{"compound": "monoclinic PdPtCo2O4", "space_group": "C2/m", "system": "uniaxial strain ∥ [001]: +3%", "method": "DFT-PBE", "atomic volume [Å³/atom]": 10.7}
{"compound": "tetragonal InCuO", "space_group": "P4_322", "system": "at p = 1.5 GPa", "method": "MACE-MPA-0 (machine-learned potential)", "atomic volume [Å³/atom]": 17.1}
{"compound": "orthorhombic ordered Co2In0.5Al0.5B2", "space_group": "Cmmm", "method": "PET-OMat-S (machine-learned potential)", "atomic volume [Å³/atom]": 9.7}
{"compound": "tetragonal Pb6S3Se2Te", "space_group": "P4/mmm", "system": "at p = 2 GPa", "method": "BLYP", "atomic volume [Å³/atom]": 30.3}
{"compound": "trigonal TiSiC2", "space_group": "P3m1", "method": "PET-OMat-S+D3(BJ) (machine-learned potential)", "atomic volume [Å³/atom]": 11.6}
{"compound": "LuNbO4", "space_group": "P-4m2", "system": "at 16 GPa", "method": "DFT-r2SCAN", "atomic volume [Å³/atom]": 10.4}
{"compound": "cubic Ir", "space_group": "Im-3m", "method": "CHGNet 0.3.0 (machine-learned potential)", "atomic volume [Å³/atom]": 15.1, "measured": "Ir (Fm-3m): volume 14.15 Å³/atom (diffraction)"}
{"compound": "orthorhombic ordered Mg0.25Cd0.5Zn0.25O", "space_group": "Pmmm", "method": "MACE-MPA-0 (machine-learned potential)", "atomic volume [Å³/atom]": 12.0}
{"compound": "monoclinic Sr2Sn2As3Cl3", "space_group": "Cm", "system": "(100) plane strained biaxially by -1.5%", "method": "rev-vdW-DF2", "atomic volume [Å³/atom]": 27.2}
{"compound": "tetragonal Li2Be2CTe", "space_group": "P4mm", "system": "at p = 5 GPa", "method": "PW91", "atomic volume [Å³/atom]": 12.2}
{"compound": "SrCaTa2O6", "space_group": "Imm2", "system": "-1.2% biaxial strain in the (001) plane", "method": "DFT-PBEsol", "atomic volume [Å³/atom]": 12.5}
{"compound": "Ba4CaSn5O15", "space_group": "P4/mmm", "method": "DFT-r2SCAN", "atomic volume [Å³/atom]": 13.9}
{"compound": "NiIn4", "space_group": "Ccce", "method": "DFT-PBE", "atomic volume [Å³/atom]": 23.5}
{"compound": "hexagonal PtPb", "space_group": "P6_3/mmc", "system": "(10-10) plane strained biaxially by -0.5%", "method": "PET-MAD-S 1.6 (machine-learned potential)", "atomic volume [Å³/atom]": 22.4, "measured": "unstrained PtPb (P63/mmc): volume 21.49 Å³/atom (diffraction)"}
{"compound": "spinel Sn3N4", "method": "r2SCAN+D3(BJ)+SOC", "atomic volume [Å³/atom]": 13.1}
{"compound": "SrLaScO4", "space_group": "I4mm", "method": "DFT-r2SCAN", "atomic volume [Å³/atom]": 14.7}
{"compound": "tetragonal RuCoAl2", "space_group": "I4/mmm", "system": "uniaxial strain ∥ [100]: -1%", "method": "PW91", "atomic volume [Å³/atom]": 12.7}
{"compound": "SnGa", "space_group": "P63mc", "method": "DFT-PBE", "atomic volume [Å³/atom]": 29.9}
{"compound": "cubic MnAu", "space_group": "Pm-3m", "system": "uniaxial strain ∥ [001]: +1%", "method": "DFT (LDA)", "atomic volume [Å³/atom]": 15.0}
{"compound": "cubic ScB12", "method": "RPBE", "atomic volume [Å³/atom]": 7.8, "measured": "volume 7.80 Å³/atom (diffraction)"}
{"compound": "tetragonal ordered SrHf0.5Ti0.5O3", "space_group": "P4/mmm", "method": "SevenNet-0 (machine-learned potential)", "atomic volume [Å³/atom]": 13.3}
{"compound": "orthorhombic Ag2S", "space_group": "Cmcm", "method": "DFT-PBE", "atomic volume [Å³/atom]": 21.0, "measured": "Ag2S (P21/c): volume 18.95 Å³/atom (diffraction)"}
{"compound": "monoclinic CdCu3O4", "space_group": "Pm", "method": "MACE-MPA-0 (machine-learned potential)", "atomic volume [Å³/atom]": 12.6}
{"compound": "cubic HfO2", "space_group": "Fm-3m", "system": "at 9 GPa", "method": "DFT-PBE", "atomic volume [Å³/atom]": 10.6, "measured": "HfO2 (Fm-3m) at ambient pressure: volume 11.15 Å³/atom (diffraction)"}
{"compound": "HgZn3Se4", "space_group": "P3m1", "method": "DFT-r2SCAN", "atomic volume [Å³/atom]": 24.3}
{"compound": "ScAuH2F2", "space_group": "R3m", "method": "vdW-DF-cx", "atomic volume [Å³/atom]": 13.0}
{"compound": "monoclinic AgCrS2O8", "space_group": "C2/m", "method": "PBE+U", "atomic volume [Å³/atom]": 13.7}
{"compound": "rock-salt GeTe", "method": "DFT-PBEsol", "atomic volume [Å³/atom]": 25.8, "measured": "volume 27.16 Å³/atom (diffraction)"}
{"compound": "TiSnTe4", "space_group": "P2/m", "system": "at 4 GPa", "method": "PBE+D3(BJ)", "atomic volume [Å³/atom]": 26.4}
{"compound": "10H-ZnS", "system": "(0001) plane strained biaxially by +0.8%", "method": "MACE-MPA-0 (machine-learned potential)", "atomic volume [Å³/atom]": 20.4, "measured": "unstrained ZnS (10-layer polytype, P63mc): volume 19.76 Å³/atom (diffraction)"}
{"compound": "orthorhombic MnTe", "space_group": "Cmcm", "system": "uniaxial strain ∥ [010]: -2.4%", "method": "DFT-PBEsol", "atomic volume [Å³/atom]": 20.7, "measured": "unstrained MnTe (P63/mmc): volume 25.70 Å³/atom (300 K, diffraction)"}
{"compound": "orthorhombic ordered Nb0.5Ta0.5Si2", "space_group": "F222", "method": "DFT-PBE", "atomic volume [Å³/atom]": 14.8}